First-principles data

We ran PBE on Cs2SnBr2ClI3 [Fmm2] and found that its highest phonon frequency at q = 0 for the cell used in the calculation is 251.7 cm^-1 and its enthalpy of mixing ΔH_mix from the Fmm2 end members Cs2SnCl3I3 and Cs2SnBr3I3 is 0.077 meV atom⁻¹.
When a neutral molybdenum antisite on the ruthenium site (Mo_Ru) in V2MoRu [Fm-3m] (32-atom cell, μ_i = μ_i(pure element)) is calculated with PET-MAD-S 1.6 (machine-learned potential), the E_f is 0.40 eV.
We ran PBE on TaPbSe2 [P-6m2] and found that its unit-cell edge length a is 3.479 Å, its lattice parameter c is 9.499 Å, its theoretical density is 9.105 g/cm^3, its ⟨d_NN⟩ is 2.728 Å and its closest atom–atom distance is 2.608 Å. As measured, it has a = 3.45, c = 9.35 Å (alpha phase, hexagonal, X-ray diffraction).
When the YSc2InN4(100) surface [I4/mmm] (t_film = 11.6 Å) is calculated with HSE06, the computed energy band gap is 2.02 eV.
We ran PBE on Si5C4Ge [Cm] and found that its unit-cell edge length a is 10.85 Å, its cell length b is 3.187 Å and its lattice parameter c is 8.067 Å.
We ran PBE on a 2D form of W2Mo2Se6TeS (remark: doubtful: it includes the strain energy of another functional's geometry) and found that its mixing enthalpy ΔH_mix with respect to WMoSe3Te and WMoSe3S in the same 2D structure is -2.472 meV atom⁻¹.
We ran optB88-vdW on HfMoN2 [P-6m2] and found that its D(E) averaged from about 0.4 eV below to about 0.4 eV above E_F is 0.282 states/eV per atom.
When CuNbO3 [C2/m] is calculated with PBE, the computed energy band gap is 1.06 eV. In the lab, CuNbO3 (phase not stated) shows a band gap of 2.0 eV (approximate).
We ran optB88-vdW on the (11-20) surface of Al3PAs2 [P3m1] (6.0 Å film) (remark: doubtful: it includes the strain energy of another functional's geometry) and found that its surface energy is 1.00 J/m2.
When GeC3Si12 [I-4m2] is calculated with PET-MAD-S 1.6 (machine-learned potential), the ΔE_f is 0.24 eV atom⁻¹.
We ran PBEsol on gallium replacing germanium (GaGe) (site 1 of 2) in GeSi4 [R3m] (Ga doping level: 16.7%) and found that its unit-cell edge length a is 3.870 Å, its lattice parameter c is 47.51 Å, its average distance from the impurity site to the 4 nearest atoms is 2.378 Å and its per-atom volume change ΔV/V_0 is 0.050 %.
When a (001) slab of GaAl4 (film thickness ~12 Å, {311}-oriented with respect to the parent cubic axes, Tl in place of the outermost Al) is calculated with PBEsol, the workfunction is 3.70 eV.
We ran LDA on bismuth replacing tellurium (BiTe) (site 3 of 8) in TiMo3Te8 [Pm] (Bi doping level: 6.25%) and found that its D(E) averaged from about 0.4 eV below to about 0.4 eV above E_F is 0.528 states/eV per atom.
We ran PBE+D3 on RbBF4 [Cmcm] and found that its computed largest gap near E_F is 7.611 eV and its computed occupied-unoccupied gap is 7.611 eV.
We ran HSE06@PBE on a (10-10) slab of InN (~12 Å thick, outermost In replaced by Al) and found that its ionization energy is 5.90 eV.
When antimony replacing sulfur (SbS) (next to 3 Ta) in TaWS2Se2 [P3m1] (1-in-8 replacement) is calculated with PBE+D3(BJ), the D(E) averaged from about 0.4 eV below to about 0.4 eV above E_F is 0.359 states/eV per atom.